First-principles data

According to hybrid DFT (HSE06), Bi incorporated on the Ge sublattice in CaGeO3 perovskite (#62) (substituted fraction x = 1/8) (remark: doubtful) has a calculated widest gap near the Fermi level of 1.751 eV. According to hybrid DFT (HSE06), N substituting for O (site 2 of 3) in UCd2O5 (C2/c) (1 in 20) (remark: doubtful) has a calculated widest gap near the Fermi level of 2.070 eV. At the hybrid DFT (HSE06) level, Co incorporated on the Se sublattice in beta-InSe (dopant: Co, 6.25%) (remark: doubtful: the moment doesn't fit the electron count, so bands are partly filled on this k-mesh) shows a calculated widest gap near the Fermi level of 0.686 eV, a calculated gap between filled and empty levels of 0.000 eV, a net spin moment of the cell of 1.498 μB and a largest spin moment on one atom of 1.902 μB. As measured, InSe (P63/mmc) has a band gap of 1.34 eV (as the energy of the lowest free exciton, at 17 K, by optical absorption, on a single crystal). According to LAK, Cd substituting for In (site 5 of 8) in In8PAs3Sb4 (Pmm2) (12.5% Cd) has a calculated widest gap near the Fermi level of 0.409 eV and a calculated gap between filled and empty levels of 0.000 eV. According to DFT (LDA), N incorporated on the O sublattice (5-fold site) in O3SrTi (#74) (dopant: N, 16.7%) has a calculated widest gap near the Fermi level of 0.650 eV and a calculated gap between filled and empty levels of 0.000 eV. Experimentally, undoped O3SrTi (cubic perovskite, Pm-3m) has a band gap of 3.3 eV (indirect, approximate). At the DFT (r2SCAN) level, La incorporated on the Sr sublattice in CuO8SrW2 (#2) (substituted fraction x = 1/4) (remark: doubtful: two programs disagree under PBEsol) shows a calculated widest gap near the Fermi level of 1.443 eV and a calculated gap between filled and empty levels of 0.000 eV. At the DFT (LDA) level, C incorporated on the N sublattice (site 1 of 2) in Al4N3P (#36) (substituted fraction x = 1/18) shows a calculated widest gap near the Fermi level of 1.203 eV and a calculated gap between filled and empty levels of 0.000 eV. According to r2SCAN+rVV10, TeZn (#181) has a calculated widest gap near the Fermi level of 1.056 eV and a calculated gap between filled and empty levels of 1.056 eV. As measured, TeZn (phase not stated) has a band gap of 2.26 eV (300 K, direct; zincblende and wurtzite not distinguished). According to B1WC, Mg2RhBiO6 (R3) has a calculated widest gap near the Fermi level of 1.153 eV and a calculated gap between filled and empty levels of 0.938 eV. At the hybrid DFT (HSE06) level, orthorhombic O3SnSr (#62) shows a calculated widest gap near the Fermi level of 3.545 eV and a calculated gap between filled and empty levels of 3.545 eV. Measurements on O3SnSr (Pnma) find an optical gap of 4.06 eV (perovskite). At the hybrid DFT (HSE06) level, C incorporated on the O sublattice in α-cristobalite O2Si (#92) (dopant: C, 3.12%) shows a calculated widest gap near the Fermi level of 4.032 eV, a calculated gap between filled and empty levels of 4.032 eV, a net spin moment of the cell of 2 μB and a largest spin moment on one atom of 1.020 μB. Experiment gives undoped O2Si (phase not stated) a band gap of 9.1 eV (298 K). At the hybrid DFT (HSE06) level, F incorporated on the O sublattice (site 1 of 2) in CaO6TeZn2 (#146) (substituted fraction x = 1/24) shows a calculated widest gap near the Fermi level of 1.557 eV, a calculated gap between filled and empty levels of 1.351 eV, a net spin moment of the cell of 1 μB and a largest spin moment on one atom of 0.189 μB. According to DFT (r2SCAN), Lu incorporated on the Ca sublattice in CaF6Pt (#148) (substituted fraction x = 1/4) has a calculated widest gap near the Fermi level of 1.992 eV and a calculated gap between filled and empty levels of 0.000 eV. According to r2SCAN+SOC, U substituting for Th in ThFeH6 (R-3m) (1 in 4) (remark: doubtful: the moment doesn't fit the electron count, so bands are partly filled on this k-mesh) has a calculated widest gap near the Fermi level of 0.546 eV and a calculated gap between filled and empty levels of 0.000 eV. According to DD-r2SCANH, a neutral Se-on-W antisite (next to 3 S and 3 Se) in W2SSe2Te (P3m1) (24-atom cell) (remark: doubtful) has a calculated widest gap near the Fermi level of 0.610 eV. At the DFT (r2SCAN) level, Sb incorporated on the Te sublattice (site 3 of 4) in Cd3SeTe2 (#8) (substituted fraction x = 1/12) shows a calculated widest gap near the Fermi level of 0.763 eV and a calculated gap between filled and empty levels of 0.000 eV. At the SCAN level, Rh incorporated on the Hf sublattice in tetragonal HfO3Sr (substituted fraction x = 1/6) shows a calculated widest gap near the Fermi level of 1.683 eV and a calculated gap between filled and empty levels of 0.000 eV. Experimentally, undoped HfO3Sr (cubic perovskite, Pm-3m) has a band gap of 6.1 eV. At the hybrid DFT (HSE06) level, Ni substituting for In in InNbO4 (P2/c) (1 in 4) (remark: doubtful) shows a calculated widest gap near the Fermi level of 1.901 eV and a calculated gap between filled and empty levels of 1.901 eV. At the BLYP level, a neutral vacancy on the O sublattice (4-fold site) in AgAuO4Pd2 (#10) (24-atom host supercell) shows a calculated widest gap near the Fermi level of 0.235 eV and a calculated gap between filled and empty levels of 0.000 eV. At the DFT (r2SCAN) level, a neutral vacancy on the Ba sublattice (6-fold site) in Ba2S4Si (#40) (28-atom host supercell) shows a calculated widest gap near the Fermi level of 3.221 eV and a calculated gap between filled and empty levels of 0.280 eV. According to DD-r2SCANH, a neutral vacancy on the I sublattice (site 2 of 2) in Cl2I2Nb (#71) (40-atom host supercell) has a calculated widest gap near the Fermi level of 1.451 eV, a net spin moment of the cell of 1 μB and a largest spin moment on one atom of 0.205 μB. At the DFT (r2SCAN) level, AgBr3Pb (#6) shows a calculated widest gap near the Fermi level of 2.686 eV and a calculated gap between filled and empty levels of 2.686 eV. At the hybrid DFT (HSE06) level, a neutral S vacancy (site 4 of 8) in HgZn3S4 (R3m) (48-atom cell) shows a calculated widest gap near the Fermi level of 1.382 eV and a calculated gap between filled and empty levels of 1.382 eV. According to hybrid DFT (HSE06), P incorporated on the Zn sublattice in perovskite GeO3Zn (#62) (dopant: P, 12.5%) has a calculated widest gap near the Fermi level of 1.753 eV and a calculated gap between filled and empty levels of 0.000 eV. According to hybrid DFT (HSE06), a neutral Zn interstitial in Zn7SSe6 (Imm2) (28-atom cell) has a calculated widest gap near the Fermi level of 1.421 eV and a calculated gap between filled and empty levels of 0.923 eV. According to hybrid DFT (HSE06), Co substituting for Al in AlN (F-43m) (12.5% Co) (remark: doubtful: the run may have ended in a false, metastable or unconverged electronic or spin state) has a calculated widest gap near the Fermi level of 1.730 eV and a calculated gap between filled and empty levels of 0.600 eV. Measurements on undoped AlN (zincblende, F-43m) find a band gap of 5.34 eV. At the vdW-DF-cx level, Al6AsSb5 (#8) shows a calculated widest gap near the Fermi level of 0.950 eV and a calculated gap between filled and empty levels of 0.950 eV. According to HSEsol, At5K4Na (#166) has a calculated widest gap near the Fermi level of 3.597 eV and a calculated gap between filled and empty levels of 3.597 eV. At the hybrid DFT (HSE06) level, a neutral vacancy on the Ga sublattice (next to 4 P) in Ga3InP3Sb (#6) (32-atom host supercell) shows a calculated widest gap near the Fermi level of 0.809 eV and a calculated gap between filled and empty levels of 0.000 eV. At the hybrid DFT (HSE06) level, a neutral vacancy on the Al sublattice (site 1 of 2) in Al3InSb4 (#121) (32-atom host supercell) shows a calculated widest gap near the Fermi level of 1.145 eV and a calculated gap between filled and empty levels of 0.000 eV. At the PBE0-1/3 level, Hg3SSe2 (#8) shows a calculated widest gap near the Fermi level of 1.170 eV and a calculated gap between filled and empty levels of 1.170 eV. According to hybrid DFT (HSE06), Ti incorporated on the Ba sublattice in BaCu2O2 (#141) (dopant: Ti, 10%) (remark: doubtful: the moment doesn't fit the electron count, so bands are partly filled on this k-mesh) has a calculated widest gap near the Fermi level of 1.380 eV, a calculated gap between filled and empty levels of 0.000 eV, a net spin moment of the cell of 1.251 μB and a largest spin moment on one atom of 0.880 μB.